Computed values

At the PET-MAD-S 1.6 (machine-learned potential) level, cubic O₃PbZr shows a V/N of 14 A^3/atom. When O3PbZr (Pbam) is measured, the volume is 14.25 Å³/atom (300 K, diffraction).
At the PET-OMAD-S (machine-learned potential) level, Cu₂NiZn (space group No. 123) (at 4.5 GPa) shows a V/N of 11 A^3/atom. Experiment gives Cu2NiZn (P4/mmm) at ambient pressure a volume of 12.01 Å³/atom (diffraction).
At the PBEsol level, Al₃NP₂ (space group No. 21) (+1% uniaxial strain along [100]) shows a V/N of 16 A^3/atom.
According to r2SCAN+D4, Mg3SeTe2 (space group P3m1) (+0.5% biaxial strain in the (0001) plane) has a V/N of 31 A^3/atom.
According to r2SCAN, Hf₂O₇Y₂ pyrochlore has a V/N of 13 A^3/atom.
At the LDA level, In2GaAsSb2 (space group P3m1) (at 3 GPa) shows a V/N of 28 A^3/atom.
According to Stillinger-Weber (force field), ordered HgS₀.₅Se₀.₅ (space group No. 186) has a V/N of 27 A^3/atom.
According to PBEsol, ordered Zr₀.₅Ti₀.₅CoSi₂ (space group No. 6) (+3% biaxial strain in the (100) plane) has a V/N of 14 A^3/atom.